First-principles data

Within r²SCAN, Cd1 Pb3 Te4 [Pmm2, #25] is found to have a V/N of 33.9 Å³ per atom. Within PET-OMAD-S (machine-learned potential), TiPd2Zn [I4/mmm] is found to have a V/N of 14.3 Å³ per atom. Ag4 Pd1 Sr1 [P-6m2, #187] (under biaxial strain of -1% in the (10-10) plane) was studied in PET-OMAD-S (machine-learned potential), where its V/N equals 19.9 Å³ per atom. Within HSE, TiV2Ga3 [Cmmm] is found to have a V/N of 14.3 Å³ per atom. Within vdW-DF3-opt1, 3R delafossite YCuO2 (under biaxial strain of +2% in the (11-20) plane) is found to have a V/N of 15.5 Å³ per atom. Within SOGGA, Al4 S5 Se1 [P1, #1] is found to have a V/N of 21.6 Å³ per atom. Within GGA-PBEsol, Ag1 Cu2 P1 S4 [Pmn21, #31] is found to have a V/N of 17.9 Å³ per atom. Within PET-MAD-S 1.6 (machine-learned potential), C2 P4 Si1 [Pn-3m, #224] is found to have a V/N of 50.1 Å³ per atom. Within r²SCAN, Mo1 O3 Sr1 [C2/m, #12] is found to have a V/N of 12.5 Å³ per atom. Within AM05, Al1 Cu1 Ni1 Pt1 [Pmmm, #47] is found to have a V/N of 12.4 Å³ per atom. Au1 Pt5 [P4/mmm, #123] (at 10 GPa) was studied in r²SCAN, where its V/N equals 15.1 Å³ per atom. Cu1 Li1 S1 [P63/mmc, #194] was studied in r²SCAN, where its V/N equals 14.6 Å³ per atom. AgSrAs [P4/nmm] was studied in DFT-LDA, where its V/N equals 22.8 Å³ per atom. As measured, AgSrAs (P63/mmc) has a volume of 24.55 Å³/atom (diffraction). Within DFT-LDA, fcc Ir [Fm-3m] (+1.6% biaxial strain in the (111) plane) is found to have a V/N of 14.2 Å³ per atom. When unstrained Ir (Fm-3m) is measured, the volume is 14.15 Å³/atom (diffraction). Within GGA-PBEsol, O4 Sc1 Y1 [Cm, #8] (at 3 GPa) is found to have a V/N of 11.3 Å³ per atom. Within WC, A15 Ti3Au is found to have a V/N of 16.1 Å³ per atom. Measurements on Ti3Au (Pm-3n) find a volume of 16.54 Å³/atom (diffraction). Within BEEF-vdW, Ca1 Ge1 Zn1 [P63/mmc, #194] is found to have a V/N of 22.6 Å³ per atom. As1 Na1 S2 [C2/c, #15] was studied in N12, where its V/N equals 22.1 Å³ per atom. In experiments on As1 Na1 S2 (P21/c), the volume is 23.00 Å³/atom (diffraction). Within MS-B86bl, Ag1 Pt1 [P4/nmm, #129] (periodic 4/4 multilayer) is found to have a V/N of 15.9 Å³ per atom. ZrPd5Ga [P4/mmm] was studied in HSE, where its V/N equals 16.1 Å³ per atom. As1 Ga1 In1 Sb1 [P3m1, #156] was studied in PET-MAD-S 1.6 (machine-learned potential), where its V/N equals 28.7 Å³ per atom. Within OFR2, InGa2N2As [P3m1] (at 5 GPa) is found to have a V/N of 15.5 Å³ per atom. B2 CoAl [Pm-3m, #221] was studied in r²SCAN, where its V/N equals 11.2 Å³ per atom. Within GGA-PBEsol, Cd5 Mg1 S1 Se5 [R3, #146] is found to have a V/N of 27.2 Å³ per atom.